DFT results

KPd<sub>2</sub>Sb<sub>2</sub> in No. 139
functional: r2SCAN
volume per atom: 24.6 Å³ per atom

FeSeI in No. 9
functional: r2SCAN
volume per atom: 32.5 Å³ per atom

Rb<sub>2</sub>RuBr<sub>6</sub> in No. 139
functional: r2SCAN
volume per atom: 32.2 Å³ per atom

Ba<sub>2</sub>ScWO<sub>6</sub> in No. 225
functional: PBE
volume per atom: 14.0 Å³ per atom

YHg<sub>2</sub> in No. 191
functional: r2SCAN
volume per atom: 23.8 Å³ per atom
observed: volume 23.23 Å³/atom (diffraction)

Zr<sub>2</sub>AgIn in No. 123
functional: r2SCAN
volume per atom: 20.8 Å³ per atom

MnMo<sub>2</sub>O<sub>7</sub> in No. 148
functional: r²SCAN+U
volume per atom: 19.6 Å³ per atom

YAsOSe<sub>2</sub> in No. 15
functional: r2SCAN
volume per atom: 22.1 Å³ per atom

Mn5Be4Ga3 in P4/mmm
functional: r²SCAN+rVV10
volume per atom: 11.3 Å³ per atom

CuAlGeSe<sub>4</sub> in No. 82
functional: r²SCAN+rVV10
volume per atom: 23.3 Å³ per atom

Fe<sub>2</sub>CrF<sub>6</sub> in No. 3
functional: r²SCAN+U
volume per atom: 12.4 Å³ per atom

LiAg(OH)<sub>2</sub> in No. 12
functional: HSE06
volume per atom: 9.3 Å³ per atom